Computed values

MS-B86bl gives Cr1 Ir6 V1 (P-6m2, hexagonal) an electronic density of states near the Fermi level (within about 0.4 eV) of 0.619 states/eV per atom.
r²SCAN predicts that Mn substituting for Ru (next to 3 Al, 1 Co, 7 Cu and 3 Ru) in Ru2CoCu4Al (R3m) (1 in 8) has an electronic density of states near the Fermi level (within about 0.4 eV) of 0.498 states/eV per atom, a DOS spin polarization near EF of -8.17 %, a total magnetic moment per cell of 16.21 Bohr magnetons and a highest spin moment of any atom of 3.679 Bohr magnetons.
GGA-PBEsol gives Li8 O16 Se1 Te3 (P2, monoclinic) a G_VRH of 42.45 GPa, a Young's modulus E in the Hill approximation of 106.8 GPa, a maximum zone-centre vibrational frequency of the computational cell of 773.9 1/cm, an alloy formation enthalpy from the P4122 parent compounds Li2TeO4 and Li2SeO4 of 4.830 meV per atom, a Poisson's ratio (Voigt–Reuss–Hill average) of 0.258 and a longitudinal wave velocity of the polycrystalline aggregate of 5.488 km s⁻¹.
GGA-PBEsol gives Ag1 Au3 Sr2 (010) (Cm, monoclinic) (9.4 Å film) a surface energy per unit area of 0.88 J/m^2.
r²SCAN predicts that a neutral Al interstitial in In3Al2AsSb4 (C2) (30-atom cell) has a maximum host-atom displacement Δr_max of 0.274 Å.
r²SCAN predicts that Pd(Rh) in Ag1 Mg5 Rh1 (P4/mmm, tetragonal) (1 in 4) has an electronic density of states near the Fermi level (within about 0.4 eV) of 0.394 states/eV per atom.
HSE gives As1 Se1 Y1 (Pnma, orthorhombic) (remark: doubtful: it includes the strain energy of another functional's geometry) a formation enthalpy of -1.66 eV atom⁻¹.
HSE gives Nb3Te (Pm-3n) an electronic density of states near the Fermi level (within about 0.4 eV) of 0.418 states/eV per atom.
GGA-PBEsol gives the (110) surface of MgTaIr2 (P4/mmm) (4.2 Å film) an electronic density of states near the Fermi level (within about 0.2 eV) of 0.640 states/eV per atom.
DSH predicts that Ba1 Ga2 Se4 (Cccm, orthorhombic) has a calculated bandgap of 3.50 eV.
GGA-PBEsol gives Ga4 Mn2 Y1 (101) (I4/mmm, tetragonal) (12.1 Å film) a vacuum work function of 4.67 eV.
r²SCAN predicts that Cl1 La1 Se1 (100) (Pnma, orthorhombic) (11.3 Å film) has an electron affinity (EA) of 4.30 eV.
HISS gives Ni(Sn) (q = 0) in Ni7 Sn1 (Fm-3m, cubic) (32-atom cell) a total magnetic moment per cell of 23.25 Bohr magnetons and a highest spin moment of any atom of 0.932 Bohr magnetons.
GGA-PBEsol predicts that Zr substituting for Ti in TiIrCo2 (P4/mmm) (1 in 8) has a ΔE_sub of 0.49 eV.
SevenNet-0 (machine-learned potential) predicts that beta-NaFeO2-type CdGeN2 has a formation enthalpy of 0.00 eV atom⁻¹.
N12 predicts that Nb(Se) in Cu1 O4 Se1 (C2/c, monoclinic) (1 in 6) has a total magnetic moment per cell of 5 Bohr magnetons and a highest spin moment of any atom of 0.564 Bohr magnetons.
GGA-PBEsol predicts that Ag1 Mg1 Pd1 Sr1 (11-20) (R3m, rhombohedral) (4.6 Å film) has a surface energy per unit area of 0.83 J/m^2.
r²SCAN predicts that Zr(Nb) in As1 Nb4 Ni1 (P4/mcc, tetragonal) (1 in 16) has an electronic density of states near the Fermi level (within about 0.4 eV) of 0.819 states/eV per atom.
r2SCAN+SOC predicts that Ga(Al) (q = 0) (site 2 of 2) in Al2 As1 Ga2 Sb3 (P3m1, trigonal) (32-atom cell, from the pure elements) (remark: doubtful: it includes the strain energy of another functional's geometry) has a defect formation enthalpy ΔHf of 0.08 eV.
LDA gives Cd1 In2 Se4 (Fmm2, orthorhombic) a calculated maximum gap around the Fermi energy of 0.721 eV and a calculated energy of the lowest unoccupied state relative to the highest occupied state of 0.721 eV. Experiment gives Cd1 In2 Se4 (P-42m) a band gap of 1.55 eV (photocurrent spectral response in a photoelectrochemical cell).
rVV10 predicts that a free-standing 2D crystal of Se6 Sn1 V1 Zr1 (Cm, monoclinic) (2 layers) has a cleavage energy Ecl of 0.42 J/m^2.
HSE06+D3 predicts that a free-standing 2D crystal of H1 Te2 V1 (R3m, rhombohedral) (3 layers) has a calculated Eg (direct) of 1.885 eV and a direction-averaged hole mass mh (harmonic mean) of 0.325 mₑ.
BEEF-vdW predicts that Ga(Pb) in Ca5 Pb3 (P6_3/mcm, hexagonal) (1 in 12) has an electronic density of states near the Fermi level (within about 0.4 eV) of 0.659 states/eV per atom.
LDA gives Cu1 Mo1 (110) (P4/mmm, tetragonal) (9.1 Å film) a surface energy per unit area of 2.91 J/m^2.